With HSE06, we obtain for CuAuCdGeS₃Te (P1, No. 1) (at 2 GPa) (remark: doubtful: two programs disagree under PBEsol) a computed smallest direct gap of 0.998 eV.

Calculations on hydrogen (H) (Pa-3, No. 205) (at 2 GPa) with GW (G0W0@r2SCAN) yield a computed smallest direct gap of 15.13 eV. Measurements on H2 (P63/mmc) at ambient pressure find a band gap of 14.5 eV (vacuum-ultraviolet absorption).

With evGW0@r2SCAN, we obtain for CsYSeTe (R3m, No. 160) a computed smallest direct gap of 3.131 eV.

With RS-DDH, we obtain for CaB₂SiO₆ (R-3, No. 148) a computed smallest direct gap of 9.525 eV.

With DSH, we obtain for NaYAs₂O₇ (C2, No. 5) (-2% uniaxial strain along [100]) a computed smallest direct gap of 8.221 eV.

With HSE06@PBE, we obtain for potassium azide (KN₃) (P4/mmm, No. 123) (on the lattice of RbN3) a computed smallest direct gap of 4.835 eV.

With r2SCAN+D3(BJ), we obtain for tetraarsenic pentasulfide (As₄S₅) (P2₁, No. 4) (on the lattice of P4S5) a computed smallest direct gap of 1.906 eV.

Calculations on K₂WO₂F₄ (C2/m, No. 12) with vdW-DF2 yield a computed smallest direct gap of 2.158 eV.

Calculations on Na₄RaP₂ (sodium radium phosphide) (R-3m, No. 166) (-2% uniaxial strain along [1-100]) with HSE06 yield a computed smallest direct gap of 1.328 eV, an energy relative to the unstrained cell of 1.971 meV/atom and a uniaxial stress, positive in tension of -1.224 GPa.

Calculations on In₂GaAlN₄ (indium gallium aluminum nitride) (P3m1, No. 156) with PBEsol0 yield a computed smallest direct gap of 2.167 eV.

Calculations on PbHgSTe (Pmm2) (on the lattice of CdHgSTe) with HSE06 yield a computed smallest direct gap of 1.355 eV.

With vdW-DF2, we obtain for SnB₂O₃Br₂ (P31m, No. 157) (remark: doubtful: the gap is so narrow that the bands may be crossed or inverted) a computed smallest direct gap of 0.680 eV.

With HSE06, we obtain for Ga₃Al₅P₈ (gallium aluminum phosphide) (R3m, No. 160) a computed smallest direct gap of 2.862 eV.

With B1WC, we obtain for chalcopyrite copper gallium sulfide a computed smallest direct gap of 2.003 eV. Measurements on it find a band gap of 2.5 eV (chalcopyrite, 298 K).

Calculations on RbVBr6 (C2/m) with HSE06 yield a computed smallest direct gap of 1.380 eV.

Calculations on Be₂CuInTe₄ (beryllium copper indium telluride) (I-42m, No. 121) with SCAN yield a computed smallest direct gap of 1.382 eV.